Simulation summary

[r2SCAN+D3(BJ)] Ag2UO4 in I4/mmm: V/N = 15.2 Å3/atom
[r2SCAN] ordered Sr₀.₅Ca₀.₅O₂ in C2, no. 5, -1.5% biaxial strain parallel to (001): V/N = 13.7 Å3/atom
[PBEsol] NbHfO₄ in I4̄m2, no. 119, at 4 GPa: V/N = 13.1 Å3/atom
[PBEsol] fcc Ca, +3% uniaxial strain parallel to [111]: V/N = 41.4 Å3/atom [measured: unstrained Ca (Fm-3m): volume 43.93 Å³/atom (298 K, diffraction)]
[PBEsol] Y4ZrScZn6 in C2/m: V/N = 20.5 Å3/atom
[LDA] ordered Cd₀.₅Hg₀.₅Se₀.₅Te₀.₅ in R3m, no. 160, +3% biaxial strain parallel to (0001): V/N = 31.8 Å3/atom
[r2SCAN] Zn₃Cd₂MgO₆ in P3m1, no. 156: V/N = 13.2 Å3/atom
[HSE06] NbWRu6Si4 in I4/mmm: V/N = 13.1 Å3/atom
[SevenNet-l3i5 (machine-learned potential)] AlNaRb₂F₆ in P3̄m1, no. 164: V/N = 18.2 Å3/atom
[r2SCAN+rVV10] AlIrZr in P6₃/mmc, no. 194: V/N = 17.2 Å3/atom
[HISS] chalcopyrite ZnGeAs₂: V/N = 22.3 Å3/atom [measured: volume 22.40 Å³/atom (diffraction)]
[MACE-MPA-0 (machine-learned potential)] Zr₃HfN in Pm3̄m, no. 221: V/N = 18.8 Å3/atom